{"formula": "Ga2O3", "sg": "Ia-3", "case": "at 6 GPa", "xc": "r²SCAN+D3(BJ)", "lowest q = 0 optical phonon frequency ν_opt (minus sign if imaginary) [cm-1]": 149.9, "average high-frequency dielectric constant": 3.845, "directionally averaged long-wavelength refractive index": 1.961, "optical anisotropy Δn (ne − no)": 0.000, "experiment": "Ga2O3 (β, C2/m) at ambient pressure: electronic permittivity = 3.57, refractive index = 1.89"}
{"formula": "rhombohedral CdIn₂PbO₆", "sg": "R3̄, rhombohedral", "xc": "optB88-vdW", "remark": "doubtful: it includes the strain energy of another functional's geometry", "ΔEf [eV/atom]": -1.40}
{"formula": "cubic InNiSb", "sg": "F4̄3m, cubic", "xc": "DFT (PBEsol)", "compression modulus [GPa]": 96}
{"formula": "tetragonal Rb₂Mg₂H₄ClF", "sg": "I4/mmm, tetragonal", "xc": "r²SCAN+SOC", "ΔEf [eV/atom]": -1.11}
{"formula": "tetragonal NaAlSnSe₄", "sg": "I4̄, tetragonal", "xc": "DFT (r2SCAN)", "ΔEf [eV/atom]": -0.87}
{"formula": "orthorhombic MgHg₄STe₄", "sg": "Imm2, orthorhombic", "case": "-3% strain along the [001] axis, no transverse cell relaxation", "xc": "DFT (PBEsol)", "calculated bandgap energy [eV]": 0.00}
{"formula": "rhombohedral calcium zirconate", "sg": "R3̄, rhombohedral", "xc": "hybrid DFT (HSE06)", "calculated smallest valence-to-conduction band gap at the same k-point [eV]": 6.565}
{"formula": "orthorhombic InGaTe₃", "sg": "Cmc2₁, orthorhombic", "case": "+3% strain applied along the [100] axis", "xc": "HSE06+D3(BJ)", "calculated bandgap energy [eV]": 0.85}
{"formula": "CdPbSb2", "sg": "I-42d", "xc": "PET-OMAD-S (machine-learned potential)", "remark": "without LO-TO splitting", "highest optical phonon frequency at Γ [cm-1]": 164}
{"formula": "orthorhombic GaAl₃As₄", "sg": "Amm2, orthorhombic", "xc": "DFT (r2SCAN)", "remark": "without LO-TO splitting", "highest optical phonon frequency at Γ [cm-1]": 386}
{"formula": "monoclinic LiAuP₂", "sg": "C2/m, monoclinic", "xc": "DFT (LDA)", "remark": "doubtful: it includes the strain energy of another functional's geometry", "ΔEf [eV/atom]": -0.31}
{"formula": "tetragonal Nb₃Pt₂", "sg": "I4/mmm, tetragonal", "xc": "r²SCAN+rVV10", "mean atomic volume [Å³/atom]": 16.5}
{"formula": "CaAuAgSi2", "sg": "F222", "xc": "hybrid DFT (HSE06)", "calculated bandgap energy [eV]": 0.00}
{"formula": "tetragonal HfZr₃H₈", "sg": "I4/mmm, tetragonal", "xc": "DFT (LDA)", "mean atomic volume [Å³/atom]": 8.7}
{"formula": "rhombohedral CdPb₃Se₃Te", "sg": "R3m, rhombohedral", "xc": "revTPSS", "remark": "doubtful: it relaxed to a cell whose proportions differ from the given one's by over 8%", "ΔEf [eV/atom]": -0.41}
{"formula": "orthorhombic TaRu₅", "sg": "Cmmm, orthorhombic", "xc": "PET-OMat-S (machine-learned potential)", "mean atomic volume [Å³/atom]": 14.5}
{"formula": "tetragonal CuInSiSe₄", "sg": "I4̄, tetragonal", "xc": "DFT (LDA)", "ΔEf [eV/atom]": -0.41}
{"formula": "orthorhombic SrLaCu₄Si₄", "sg": "Cmmm, orthorhombic", "xc": "WC", "remark": "doubtful: it includes the strain energy of another functional's geometry", "formation energy referenced to the I4/mmm phases of SrCu₂Si₂ and LaCu₂Si₂ [meV atom⁻¹]": 2.144}
{"formula": "MgLa2GeO6", "sg": "C2/m", "xc": "DD-RSH-CAM", "calculated smallest valence-to-conduction band gap at the same k-point [eV]": 6.770}
{"formula": "hexagonal Y₃Al₄Ge₂", "sg": "P6̄2m, hexagonal", "xc": "LAK", "mean atomic volume [Å³/atom]": 20.6}
{"formula": "1T-niobium diselenide", "sg": "P3̄m1, trigonal", "case": "-0.75% strain applied along the [11̄00] axis", "xc": "rVV10", "remark": "without LO-TO splitting", "highest optical phonon frequency at Γ [cm-1]": 290}
{"formula": "orthorhombic Sr₂Ru₄Ge₂AsP", "sg": "Amm2, orthorhombic", "case": "+2% equibiaxial strain in (100)", "xc": "hybrid DFT (HSE06)", "lowest q = 0 optical phonon frequency ν_opt (minus sign if imaginary) [cm-1]": 102.8}
{"formula": "VTiGe", "sg": "P-62m", "xc": "MACE-MPA-0 (machine-learned potential)", "remark": "without LO-TO splitting", "highest optical phonon frequency at Γ [cm-1]": 328}
{"formula": "ZnV2O6", "sg": "Amm2", "xc": "DD-r²SCANH", "calculated smallest valence-to-conduction band gap at the same k-point [eV]": 4.523, "experiment": "ZnV2O6 (C2/m): smallest direct gap = 2.6 eV (powder, diffuse reflectance)"}
{"formula": "monoclinic Zr₄SeS", "sg": "C2/m, monoclinic", "xc": "DFT (PBEsol)", "compression modulus [GPa]": 122}
{"formula": "Ti4CoIrAl4", "sg": "P-1", "xc": "hybrid DFT (HSE06)", "magnetic moment per atom [μB per atom]": 0.27}
{"formula": "monoclinic CuBTeSe", "sg": "Cc, monoclinic", "xc": "SevenNet-l3i5 (machine-learned potential)", "remark": "without LO-TO splitting", "highest optical phonon frequency at Γ [cm-1]": 550}
{"formula": "tetragonal Ti₄WCo₅", "sg": "P4/mmm, tetragonal", "xc": "MS-B86bl", "remark": "doubtful", "magnetic moment per atom [μB per atom]": 0.49}
{"formula": "orthorhombic VNiSi", "sg": "Imma, orthorhombic", "case": "in the unit cell of NbNiSi", "xc": "BEEF-vdW", "calculated bandgap energy [eV]": 0.00}
{"formula": "triclinic AuO₂F₆", "sg": "P1̄, triclinic", "case": "under 1 GPa pressure", "xc": "vdW-DF-C09", "mean atomic volume [Å³/atom]": 11.6, "experiment": "AuO2F6 (P-1) at ambient pressure: volume = 13.27 Å³/atom (diffraction)"}
{"formula": "tetragonal Rh₃Co₂", "sg": "I4/mmm, tetragonal", "xc": "hybrid DFT (HSE06)", "remark": "doubtful", "mean atomic volume [Å³/atom]": 13.3}
{"formula": "orthorhombic Ta₃Nb₂Bi", "sg": "Cmmm, orthorhombic", "xc": "DFT (r2SCAN)", "density ρ [g/cm³]": 13.68, "mean distance to the closest neighbouring atom [Å]": 2.858, "unit-cell parameter a [Å]": 4.642, "unit-cell parameter b [Å]": 13.78, "lattice parameter c [Å]": 3.559, "average distance from Nb to its 8 nearest neighbors [Å]": 2.890}